Calculated properties

Task: estimate the PBEsol result for the Li-Au compound LiAu₂ (space group P6/mmm, hexagonal).
Answer: lowest optical-branch frequency at the BZ center (negative for an imaginary mode) -34.67 1/cm

Task: estimate the rigid-ion Morse (force field) result for B1 ZnO (+1% biaxial strain in the (001) plane, other dimensions held) (remark: without LO-TO splitting).
Answer: highest phonon wavenumber at q = 0 (without LO–TO splitting) 333 1/cm
Measurements on ZnO (P63mc) find a highest zone-centre phonon of 552 cm⁻¹ (the silent B1 mode, at 10 K, by inelastic neutron scattering, on a single crystal).

Q: What does GLLB-SC give for ordered W₀.₂₅Mo₀.₇₅S₀.₅Se₁.₅ (space group Cm, monoclinic) (-1.5% biaxial strain in the (100) plane)?
A: The harmonic mean of the directional hole effective masses is 1.136 m_e.

Q: What does PET-OMAD-S (machine-learned potential) give for Ta₃Nb₄N₇ (tantalum niobium nitride) (space group C2/m, monoclinic) (at 3 GPa)?
A: The volume per atom is 10.4 Å³/atom.

Q: What does PBEsol give for wurtzite MgO (space group P6₃mc, hexagonal) (-1.5% biaxial strain in the (11-20) plane)?
A: The volume per atom is 11.7 Å³/atom.
Measurements on unstrained MgO (Fm-3m) find a volume of 9.44 Å³/atom (diffraction).

Task: estimate the PBEsol result for ordered MnSe₀.₅Te₀.₅ (space group P4̄m2, tetragonal) (on the lattice of Cd2SeTe).
Answer: maximum local spin moment 4.394 μB

Task: estimate the MEAM (force field) result for the Mg-Al compound MgAl (space group R3̄m, rhombohedral) (-3% uniaxial strain along [1-100], other dimensions held).
Answer: E(ε) − E(0) 4.589 meV per atom and σ (uniaxial, tension positive) -2.560 GPa

Task: estimate the PET-MAD-S 1.6 (machine-learned potential) result for RuCoPtSi₆ (ruthenium cobalt platinum silicide) (space group P3m1, trigonal) (+1.5% shear strain between [1-100] and [0001]).
Answer: E(ε) − E(0) 0.471 meV per atom and shear stress 0.752 GPa

Q: What does r2SCAN give for Ni₅ZnO₈ (nickel zinc oxide) (space group F4̄3m, cubic)?
A: The magnetic moment per atom is 0.14 μB per atom.

Task: estimate the PBEsol result for B2NP (space group P3m1) (+1% uniaxial strain along [1-100]).
Answer: mean strain normal to the load axis -0.137 %

Task: estimate the r²SCAN+rVV10 result for Hg₂O (mercury oxide) (space group Pn3̄m, cubic).
Answer: volume per atom 22.9 Å³/atom

Task: estimate the PBEsol result for Sr₂Cu₃O₅ (strontium copper oxide) (space group Immm, orthorhombic) (-3% biaxial strain in the (100) plane, other dimensions held).
Answer: average nearest-neighbor distance 2.021 angstrom, shortest Sr–neighbor distance in the first coordination shell 2.552 angstrom and longest Sr bond length in the first coordination shell 2.643 angstrom

Q: What does r²SCAN+D3(BJ) give for α-As₂Te₃?
A: The length of lattice vector a is 14.57 angstrom, the cell length b is 4.018 angstrom, the c lattice constant is 9.972 angstrom, the density is 6.083 g/cc, the average nearest-neighbor distance is 2.703 angstrom and the β (conventional cell) is 94.97 degrees.
In experiments on it, a = 14.4 Å (300 K, on the paper's own axes) and the density is 6 g/cm³ (monoclinic, single crystal, 293 K).

Task: estimate the MACE-MPA-0+D3(BJ) (machine-learned potential) result for Ce₃HfO₈ (cerium hafnium oxide) (space group C2/m, monoclinic).
Answer: bulk modulus B_0 197 GPa

Task: estimate the HSE06@PBE result for GaTaO4 (space group Cmc21) (+2% biaxial strain in the (010) plane).
Answer: theoretical bandgap energy 3.98 eV
Experiment gives unstrained GaTaO4 (P2/c) a band gap of 4.61 eV (powder, diffuse reflectance).

Q: What does rev-vdW-DF2 give for ordered In₀.₇₅Ga₀.₂₅Se₀.₅S₀.₅ (space group R3m, rhombohedral)?
A: The theoretical minimum direct band gap is 0.329 eV.

Q: What does PBEsol give for Co₂HfSi₂ (cobalt hafnium silicide) (space group I4/mmm, tetragonal) (+2.4% uniaxial strain along [001]) (remark: without LO-TO splitting)?
A: The highest phonon wavenumber at q = 0 (without LO–TO splitting) is 510 1/cm.

Q: What does PBE give for KAg₂AsO₄ (space group I4̄2m, tetragonal) (+1.5% uniaxial strain along [110])?
A: The mean strain normal to the load axis is -0.691 %.

Q: What does PBEsol+SOC give for the Ni-Ti-Al compound Ni₂TiAl (space group Fm3̄m, cubic)?
A: The DOS near E_F (about ±0.2 eV) is 0.852 states/eV per atom and the avg. Fermi velocity v_F is 2.888 10⁵ m/s.

Task: estimate the HSE06@PBE result for tetragonal BiOI (space group P4/nmm, tetragonal) (+1.6% biaxial strain in the (001) plane, other dimensions held).
Answer: theoretical bandgap energy 2.19 eV
When unstrained BiOI (P4/nmm) is measured, the band gap is 1.71 eV (powder, optical absorption edge).

Q: What does PBE+D3(BJ) give for TiMo2ReS8 (space group Imm2) (+1% uniaxial strain along [100], other dimensions held)?
A: The average nearest-neighbor distance is 2.392 angstrom, the shortest Ti–neighbor distance in the first coordination shell is 2.390 angstrom and the longest Ti bond length in the first coordination shell is 2.434 angstrom.

Task: estimate the AM05 result for Cd₆SSe₅ (space group P3m1, trigonal).
Answer: theoretical bandgap energy 0.79 eV

Q: What does HSEsol give for Ba₂FeMoO₆ (barium iron molybdenum oxide) (space group P4/mmm, tetragonal) (P4/mmm order with 33% unlike pairs)?
A: The maximum local spin moment is 4.164 μB.
Experiment gives Ba2FeMoO6 (Fm-3m) an ordered moment of 4.1 μB (for Fe, give or take 0.1, at 10 K, by neutron diffraction, on a powder).

Q: What does PBE+D3(BJ) give for Mo₃ReS₇Se (space group P3m1, trigonal)?
A: The length of lattice vector a is 3.169 angstrom, the c lattice constant is 24.08 angstrom, the density is 6.166 g/cc, the average nearest-neighbor distance is 2.409 angstrom, the shortest Re–neighbor distance in the first coordination shell is 2.390 angstrom and the longest Re bond length in the first coordination shell is 2.391 angstrom.

Q: What does optB88-vdW give for ordered WSe₁.₅Te₀.₅ (space group Imm2, orthorhombic) (Imm2 order with 29% unlike pairs)?
A: The volume per atom is 23.0 Å³/atom.

Task: estimate the PBEsol result for PbCdSe₂ (lead cadmium selenide) (space group P4/mmm, tetragonal).
Answer: bulk modulus B_0 60 GPa

Task: estimate the GLLB-SC result for ordered Zr₀.₂₅Hf₀.₇₅O₂ (space group C2/m, monoclinic) (at 6 GPa).
Answer: theoretical bandgap energy 7.03 eV

Task: estimate the LAK result for a sheet of HfSn2S6 (remark: doubtful: it includes the strain energy of another functional's geometry).
Answer: formation energy from the elements -0.90 eV per atom

Q: What does PBEsol give for ordered Ta₀.₅Nb₀.₅C (space group P6̄m2, hexagonal) (-1.6% biaxial strain in the (0001) plane)?
A: The DOS near E_F (about ±0.2 eV) is 0.745 states/eV per atom and the avg. Fermi velocity v_F is 3.685 10⁵ m/s.

Q: What does rev-vdW-DF2 give for a freestanding sheet of PbO (lead oxide) (+2% uniaxial strain along a shortest lattice vector, other dimensions held)?
A: The theoretical minimum direct band gap is 2.862 eV.

Q: What does PBEsol give for β-Si₃N₄?
A: The formation energy from the elements is -1.27 eV per atom.
As measured, it has a formation enthalpy of -828 kJ/mol (powder, 298.15 K, fluorine combustion calorimetry).

Q: What does PBEsol give for GeTiO₃ (space group Pm3̄m, cubic)?
A: The formation energy from the elements is -2.10 eV per atom.